Calculated properties

| Compound | Symmetry | Case | Method | Mean atomic volume [Å³ per atom] | expt. |
|---|---|---|---|---|---|
| ordered Ta$_{0.5}$Nb$_{0.5}$WGeSi$_{3}$ | Pc, no. 7 | superlattice with a 2 + 2 repeat | PET-MAD-S 1.6 (machine-learned potential) | 14.3 | - |
| ordered PbHf$_{0.5}$Ti$_{0.5}$N$_{2}$ | Cm, no. 8 | superlattice with a 1 + 1 repeat | r2SCAN meta-GGA | 16.9 | - |
| CuAgPdSn | P2$_{1}$, no. 4 | superlattice with a 2 + 2 repeat | PET-OMat-S (machine-learned potential) | 16.7 | - |
| CeLaTa2SeS | P4mm | 1 + 1 superlattice | DFT-LDA | 23.6 | - |
| ordered Ba$_{0.5}$Sr$_{0.5}$Hf$_{0.5}$Zr$_{0.5}$O$_{3}$ | P4/mmm, no. 123 | superlattice with a 2 + 2 repeat | DFT (PBE) | 14.7 | - |
| Si | - | - | LAK | 20.4 | volume 20.02 Å³/atom (diffraction) |
| FeNiB$_{2}$ | Pmc2$_{1}$, no. 26 | superlattice with a 1 + 1 repeat | DFT (PBEsol) | 7.7 | - |
| CoPt | P4/nmm | 2 + 2 superlattice | EAM (force field) | 12.9 | CoPt (P4/mmm): volume 13.34 Å³/atom (diffraction) |
| Ni$_{2}$MnFe | P$\bar{6}$m2, no. 187 | superlattice with a 2 + 2 repeat | DFT (PBEsol) | 10.5 | - |
| LaCeCu$_{2}$Sn$_{2}$ | P$\bar{6}$m2, no. 187 | superlattice with a 2 + 2 repeat | SevenNet-0 (machine-learned potential) | 24.1 | - |
| Ni6FePt | R-3m | 2 + 2 superlattice | DFT (PBE) | 11.7 | - |
| YAl$_{2}$Si$_{2}$ | P$\bar{3}$m1, no. 164 | - | PET-OMat-S (machine-learned potential) | 20.1 | volume 20.06 Å³/atom (diffraction) |
| AgCuSn | I4/mmm, no. 139 | - | r2SCAN meta-GGA | 18.4 | - |
| Mg$_{3}$In$_{3}$Si$_{2}$ | Pm, no. 6 | - | DFT (PBE) | 22.9 | - |
| Li$_{2}$MgAg | P4/mmm, no. 123 | superlattice with a 1 + 1 repeat | DFT (PBEsol) | 17.4 | - |
| ordered Na$_{0.5}$Li$_{0.5}$NbO$_{3}$ | R3, no. 146 | superlattice with a 2 + 2 repeat | PET-OMat-S (machine-learned potential) | 12.0 | - |
| SnSb | P6/mmm | 1 + 1 superlattice | r2SCAN meta-GGA | 28.2 | SnSb (Fm-3m): volume 28.79 Å³/atom (diffraction) |
| GdScO$_{3}$ | P3m1, no. 156 | superlattice with a 1 + 1 repeat | MACE-MPA-0 (machine-learned potential) | 13.0 | GdScO3 (Pnma): volume 12.47 Å³/atom (diffraction) |
| MgSn$_{2}$I$_{6}$ | P$\bar{3}$1m, no. 162 | - | PET-OMat-S+D3(BJ) (machine-learned potential) | 38.1 | - |
| RhNiCu | Imm2, no. 44 | - | DFT (PBEsol) | 11.9 | - |
| Co$_{2}$PdPtNi$_{2}$ | P3m1, no. 156 | superlattice with a 1 + 1 repeat | DFT (PBEsol) | 12.2 | - |
| MnFeCo$_{4}$Ni$_{2}$ | P3m1, no. 156 | superlattice with a 1 + 1 repeat | MEAM (force field) | 11.3 | - |
| ordered ZnS$_{0.25}$Se$_{0.25}$Te$_{0.5}$ | P4mm, no. 99 | - | MACE-MPA-0 (machine-learned potential) | 22.2 | - |
| ZnSnO3 | R3m | - | SevenNet-0+D3(BJ) (machine-learned potential) | 12.0 | - |
| Sc2TaNbO8 | P-1 | 2 + 2 superlattice | DFT-LDA | 11.1 | - |
| AlSb | - | - | r2SCAN meta-GGA | 29.5 | volume 28.86 Å³/atom (diffraction) |
| Be8Cu2MgCd | P-4m2 | 2 + 2 superlattice | DFT (PBE) | 10.4 | - |
| NiWNb$_{2}$Mo$_{4}$ | P4/nmm, no. 129 | superlattice with a 2 + 2 repeat | DFT (PBE) | 15.8 | - |
| 4H-ZnSe | P63mc | - | Stillinger-Weber (force field) | 22.8 | ZnSe (F-43m): volume 22.76 Å³/atom (diffraction) |
| ordered SnS$_{0.25}$Se$_{0.75}$ | Pm, no. 6 | - | rev-vdW-DF2 | 26.6 | - |
| ordered TaSn$_{0.5}$Si$_{0.5}$C$_{2}$ | P3m1, no. 156 | superlattice with a 3 + 3 repeat | PET-MAD-S 1.6 (machine-learned potential) | 13.7 | - |
| CsLuSeS | P2/m, no. 10 | superlattice with a 1 + 1 repeat | SevenNet-l3i5 (machine-learned potential) | 30.1 | - |